Calculated properties

MgPbO2 in P4mm / HSE06@PBE / calculated largest gap near EF: 2.456 eV / calculated HOMO-LUMO energy gap ΔEHL: 2.456 eV
Ag3AsSe4 in I-42m, Cd substituting for Ag (site 1 of 2), 1 in 12 / PBE / calculated largest gap near EF: 0.713 eV / calculated HOMO-LUMO energy gap ΔEHL: 0.000 eV
SnF4 in I4/mmm / r²SCAN+D3(BJ)-ATM / calculated largest gap near EF: 4.219 eV / calculated HOMO-LUMO energy gap ΔEHL: 4.219 eV
Cd2HgS3 in I-4m2, neutral Hg vacancy, 30-atom supercell at +1% (001) epitaxial strain / HSE06 / calculated largest gap near EF: 1.635 eV / calculated HOMO-LUMO energy gap ΔEHL: 0.000 eV
K2TaNbO6 in Fm-3m, Ru substituting for Ta, 1 in 4 / PBE+U / calculated largest gap near EF: 0.517 eV / calculated HOMO-LUMO energy gap ΔEHL: 0.258 eV; vs observed: undoped KTa0.5Nb0.5O3 (alloy): band gap 3.6 eV
GaVC2 in R3m / PBE / calculated largest gap near EF: 0.554 eV / calculated HOMO-LUMO energy gap ΔEHL: 0.554 eV
Y2TeO6 in R-3, neutral H interstitial defect, supercell size: 36 atoms / r²SCANh / calculated largest gap near EF: 2.276 eV / calculated HOMO-LUMO energy gap ΔEHL: 1.304 eV / net spin magnetic moment per cell: 1 μ_B / largest atomic spin magnetic moment: 0.219 μ_B
GeSiO4 in P-421m, neutral Si-on-Ge antisite, 24-atom cell / vdW-DF-C09 / calculated largest gap near EF: 2.910 eV / calculated HOMO-LUMO energy gap ΔEHL: 2.910 eV
GaAlPSb in Pmm2, neutral Cu interstitial defect, supercell size: 32 atoms / PBE / calculated largest gap near EF: 0.213 eV / calculated HOMO-LUMO energy gap ΔEHL: 0.000 eV
NaCuO in I4/mmm / PBE / calculated largest gap near EF: 1.228 eV / calculated HOMO-LUMO energy gap ΔEHL: 1.228 eV
willemite-II Si3N4, neutral H interstitial defect, supercell size: 28 atoms / PBEsol+D3 / calculated largest gap near EF: 3.804 eV / calculated HOMO-LUMO energy gap ΔEHL: 0.000 eV; vs observed: undoped Si3N4 (amorphous): band gap 5.0 eV (stoichiometric)
RbBF4 in Cmcm, neutral F vacancy (site 2 of 2), supercell size: 36 atoms / HSE06@PBE / calculated largest gap near EF: 6.206 eV / calculated HOMO-LUMO energy gap ΔEHL: 2.801 eV / net spin magnetic moment per cell: 1 μ_B / largest atomic spin magnetic moment: 0.128 μ_B
alpha-SnS in Pnma, Pb substituting for Sn, 1 in 16 / TPSS / calculated largest gap near EF: 0.968 eV / calculated HOMO-LUMO energy gap ΔEHL: 0.968 eV; vs observed: undoped SnS (herzenbergite, Pnma): band gap 1.1 eV (indirect)
GaAlN2 in Cm / HSE06@PBE / calculated largest gap near EF: 4.249 eV / calculated HOMO-LUMO energy gap ΔEHL: 4.249 eV
β-InSe in P63/mmc / PBE0 / calculated largest gap near EF: 1.734 eV / calculated HOMO-LUMO energy gap ΔEHL: 1.734 eV; vs observed: band gap 1.34 eV (12 K, photoluminescence)
K2PdCl4 in P4/mmm / HSE06@PBE (remark: doubtful) / calculated largest gap near EF: 3.117 eV; vs observed: optical gap 1.83 eV (single crystal, 8 K, optical absorption)